Within r2SCAN, Ag₇S₂Te₂ (space group C2/m, monoclinic) is found to have a PDOS(EF) of silver 4d orbitals per eV per atom of Ag of 0.15, a PDOS(EF) of tellurium 5s orbitals per eV per atom of Te of 0.006, a PDOS(EF) of tellurium 5p orbitals per eV per atom of Te of 0.74 and a PDOS(EF) of sulfur 3p orbitals per eV per atom of S of 0.78.

Within r²SCAN+rVV10, GaSb (space group R3̄m, rhombohedral) is found to have a 5p orbital population per Sb atom (occupied states) of 3.3 and a mean energy of the filled antimony 5p states measured from the valence band edge of -3.16 eV.

Within r2SCAN, HfN₆Sr₇ (space group Pbcn, orthorhombic) is found to have an effective mass of holes in the a direction of 5.5 m_e, a hole effective mass along the c axis of 8.9 m_e and a hole mass along the b-axis of 12 m_e.

LaSn₆Sr (space group P4/mmm, tetragonal) was studied in r2SCAN, where its 5p orbital population per Sn atom (occupied states) equals 2.5 and its barycentre of the filled part of the Sn 5p band referenced to the Fermi energy equals -2.69 eV.

FeMo₂S₄ (space group C2/c, monoclinic) was studied in r2SCAN, where its K/μ equals 1.69, its longitudinal elastic wave velocity (vl) equals 5.77 km/s, its vt equals 3.32 km/s, its average sound speed v_avg equals 3.69 km/s, its Debye temperature TD equals 432 K and its lower limit of lattice thermal conductivity equals 1.1 W m-1 K-1.

Within r2SCAN, S₂SeSiY₄ (space group P2/m, monoclinic) is found to have a barycentre of the filled part of the S 3p band referenced to the Fermi energy of -5.19 eV.

Within r2SCAN, BaPrS₆Sn₂ (space group Pmc2₁, orthorhombic) is found to have a mean atomic volume of 24.6 Å^3/atom. Measurements on it find a volume of 24.01 Å³/atom (293 K, diffraction).

Fe₂Ni₅Si (space group Pbam, orthorhombic) was studied in r2SCAN, where its heat of formation equals -0.19 eV per atom.

Within r2SCAN, Ca₆H₂O₁₉Si₆ xonotlite (space group P1̄, triclinic) is found to have a H–O nearest-neighbor distance of 0.96 Å, a Si–O nearest-neighbor distance of 1.59 Å and a Ca–O nearest-neighbor distance of 2.32 Å.

Within r2SCAN, FeCo7 (space group Im-3m) is found to have a net magnetization of 2.04 μ_B/atom.

Within HSE06, CaO₆ReSr₂ (space group P2₁/c, monoclinic) is found to have a calculated smallest direct gap of 1.08 eV.

Within r²SCAN+U, Cu₃NaO₁₂Ru₄ (space group Im3̄, cubic) is found to have an unscreened free-carrier plasma energy ħω_p of 2.72 eV, a lowest plasmon energy of 1.21 eV, a width of the transparent window on the high-energy side of the plasmon of 0.00 eV, an opaque-surface solar absorptance α_sol of 65 %, a visible light transmission (VLT) through a 10 nm film of 54 % and a mean imaginary dielectric constant ε₂ due to interband transitions at wavelengths of 800 to 2500 nm of 5.4.

Cr₄V₃W₂ (space group P3̄m1, trigonal) was studied in r2SCAN, where its CIE 1976 lightness equals 81, its a* equals 0.00, its color parameter b* equals 0.00 and its C*ab equals 1.

Within r2SCAN, Ba₆In₂Ni (space group P2₁/c, monoclinic) is found to have a net magnetization of 0.22 μ_B/atom.

Ge₄Ni₂Sr₃ (space group C2/m, monoclinic) was studied in r2SCAN, where its reflectance at 450 nm equals 37 %, its reflectance at 550 nm equals 42 %, its reflectance at 633 nm equals 48 % and its reflectance at 650 nm equals 48 %.

Rh₂Sr (space group P6₃/mmc, hexagonal) was studied in r2SCAN, where its hyperbolic bandwidth equals 0.00 eV and its mean imaginary dielectric constant ε₂ due to interband transitions at wavelengths of 800 to 2500 nm equals 45.

Eu₈In₃ (space group P1̄, triclinic) was studied in r2SCAN, where its bulk modulus B0 equals 23 GPa.

Within r²SCAN shifted to the HSE06 gap, K₂Be(SeO₄)₂·2H₂O (space group P2₁/c, monoclinic) is found to have an E_onset (direct absorption, α = 1/μm) of 6.64 eV, a calculated E_onset − Eg of 0.63 eV, an E_onset (direct absorption, α = 10/μm) of 7.44 eV, a direct-transition absorption coefficient α(589 nm) of 0.00 per μm and an ideal PCE at 0.5 μm absorber thickness (direct transitions only) of 0.0 %.

Within r2SCAN, FeMn₃N (space group Pm3̄m, cubic) is found to have a real relative permittivity (n² − k²) at 633 nm of 3.4 and an imaginary part of the relative permittivity at 633 nm of 18.

CuF₁₂Sb₂ (space group P1̄, triclinic) was studied in r²SCAN+rVV10, where its C11 equals 42.6 GPa, its C12 equals 17.9 GPa, its C13 equals 15.2 GPa, its C22 equals 79.4 GPa, its C23 equals 19.4 GPa and its C33 equals 45.4 GPa.

O₁₀P₃RbZn₂ (space group C2/c, monoclinic) was studied in r2SCAN, where its average Bader volume of Rb equals 28.2 Å³, its average Bader volume of Zn equals 11.2 Å³, its average Bader volume of P equals 2.9 Å³ and its average Bader volume of O equals 17.9 Å³.

Within r2SCAN, ordered Zr₀.₅Ti₀.₅Co₂ (space group F4̄3m, cubic) is found to have a ħω_p of 3.20 eV, a r.m.s. Fermi speed of 2.93 ×10⁵ m/s, a resistivity–mean free path product (ρλ) of 15.3 ×10⁻¹⁶ Ω m² and a spin polarization P of the electric current of 53 %.

Ac₂CGe₂Sc₂ (space group I4/mmm, tetragonal) was studied in r2SCAN, where its Im ε_inter at ħω = 3 eV equals 9.9 and its Im ε_inter at ħω = 5 eV equals 9.2.

Na3ScBr6 (space group P-31c) was studied in r²SCAN+rVV10, where its electron effective mass mn* (density of states) equals 19 m_e, its 300 K effective density of conduction-band states NC equals 2.1e+21 per cm³, its spacing of the two lowest CBs equals 0.00 eV, its hole effective mass equals 5.2 m_e, its hole density-of-states effective mass equals 5.7 m_e and its effective valence band density of states (300 K) equals 3.4e+20 per cm³.

Cl₄KTi (space group C2/c, monoclinic) was studied in HSE06, where its calculated smallest direct gap equals 2.64 eV.

Within r²SCAN+rVV10, C₁₃H₁₄BrNO₃S (space group P1̄, triclinic) is found to have an electron effective mass at 17° from the a axis of 1.8 m_e, an electron effective mass at 18° from the normal to the ac plane of 4.9 m_e and an electron effective mass perpendicular to the ab plane of 47 m_e.

Within r2SCAN, Ir₃Ta (space group P6₃/mmc, hexagonal) is found to have a CIE 1976 lightness of 78, an a* of 0.00, a color parameter b* of -2 and a C*ab of 2.

Within r2SCAN, Ba₅O₁₅Ta₄ (space group P3̄m1, trigonal) is found to have an electron effective mass mn* (density of states) of 1.7 m_e, a 300 K effective density of conduction-band states NC of 5.4e+19 per cm³, a spacing of the two lowest CBs of 0.04 eV, a hole effective mass of 3.4 m_e, a hole density-of-states effective mass of 2.9 m_e and an effective valence band density of states (300 K) of 1.2e+20 per cm³.

Ga₄Ir₃NiY₂ (space group P4̄m2, tetragonal) was studied in r2SCAN, where its density of states at the Fermi level with spin-orbit coupling equals 0.46 per eV per atom.

Within r2SCAN, ErLiO₂ (space group I4₁/amd, tetragonal) is found to have a 5d orbital population per Er atom (occupied states) of 1.3, a mean energy of the filled erbium 5d states measured from the valence band edge of -2.17 eV, a 2p orbital population per O atom (occupied states) of 5.0 and a mean energy of the filled oxygen 2p states measured from the valence band edge of -1.51 eV.

CaRuSb (space group P4/nmm, tetragonal) was studied in r2SCAN, where its Ru–Sb nearest-neighbor distance equals 2.65 Å and its Ca–Ru nearest-neighbor distance equals 3.08 Å.

Within r²SCAN+rVV10, Bi₂NpTe₆Tl₃ (space group C2/m, monoclinic) is found to have an average Bader volume of Tl of 32.0 Å³, an average Bader volume of Bi of 26.9 Å³, an average Bader volume of Np of 24.3 Å³ and an average Bader volume of Te of 41.4 Å³.